HfGe$_{2}$SiO$_{8}$ (C222)
functional: MACE-MPA-0 (machine-learned potential)
bulk elastic modulus: 170 GPa

InAlSb$_{2}$ (R3m)
functional: DFT-PBE
bulk elastic modulus: 42 GPa

ZrNiSn (F$\bar{4}$3m), cell parameters taken from ZrPtSn
functional: MACE-MPA-0+D3(BJ) (machine-learned potential)
bulk elastic modulus: 70 GPa

Ir
functional: GFN1-xTB (tight binding)
bulk elastic modulus: 211 GPa
experimental value: bulk modulus 360 GPa (fcc, powder, 298 K, XRD compression EoS fit)

γ-CuBr (F$\bar{4}$3m)
functional: PET-OMat-S (machine-learned potential)
bulk elastic modulus: 45 GPa
experimental value: bulk modulus 36.6 GPa (powder, high-pressure neutron diffraction)

gamma-InSe (R3m)
functional: PBE+D3(BJ)
bulk elastic modulus: 27 GPa
experimental value: bulk modulus 24 GPa (3-layer polytype, single crystal, single-crystal X-ray diffraction under pressure)

Al$_{4}$PAs$_{2}$Sb (Pmm2)
functional: DFT-PBEsol
bulk elastic modulus: 70 GPa

Zn$_{2}$HgS$_{2}$Se (Cm)
functional: MACE-MPA-0 (machine-learned potential)
bulk elastic modulus: 58 GPa

Ga$_{4}$P$_{2}$AsSb (Amm2), cell parameters taken from In$_{4}$P$_{2}$AsSb
functional: GFN1-xTB (tight binding)
bulk elastic modulus: 27 GPa

MgPbO$_{3}$ (R3c)
functional: MACE-MPA-0 (machine-learned potential)
bulk elastic modulus: 122 GPa

Sn$_{2}$Si$_{3}$C$_{5}$ (Cm)
functional: MACE-MPA-0 (machine-learned potential)
bulk elastic modulus: 178 GPa

WMo$_{7}$ (P2/m)
functional: PET-MAD-S 1.6 (machine-learned potential)
bulk elastic modulus: 180 GPa

BeHg$_{3}$S$_{3}$Se (R3m)
functional: PET-OMAD-S (machine-learned potential)
bulk elastic modulus: 59 GPa

MgInAlO$_{4}$ (R3m)
functional: MACE-MPA-0 (machine-learned potential)
bulk elastic modulus: 154 GPa

PtPdNi$_{2}$ (R3m)
functional: EAM (force field)
bulk elastic modulus: 187 GPa

NbWRu2O8 (P2/m, no. 10)
functional: PET-OMat-S (machine-learned potential)
remark: doubtful: it relaxed to a cell whose proportions differ from the given one's by over 8%
bulk elastic modulus: 217 GPa

GeHfO$_{3}$ (Pm$\bar{3}$m)
functional: DFT-PBEsol
bulk elastic modulus: 182 GPa

HfNbO4 (Cmmm, no. 65)
functional: MACE-MPA-0 (machine-learned potential)
bulk elastic modulus: 210 GPa

MgCdGa4O8 (F-43m)
functional: DFT (LDA)
bulk elastic modulus: 183 GPa

AgLuS$_{2}$ (R$\bar{3}$m)
functional: vdW-DF
bulk elastic modulus: 61 GPa

Au$_{3}$Na$_{5}$O$_{4}$ (I4/mmm)
functional: MACE-MPA-0 (machine-learned potential)
bulk elastic modulus: 53 GPa

MgHg$_{2}$PAs (P3m1)
functional: DFT-PBEsol
bulk elastic modulus: 61 GPa

AuCuSn$_{2}$ (P3m1)
functional: PET-OMat-S (machine-learned potential)
bulk elastic modulus: 72 GPa

wurtzite HgSe (P63mc)
functional: DFT-PBE
bulk elastic modulus: 42 GPa
experimental value: HgSe (zincblende, F-43m): bulk modulus 51.7 GPa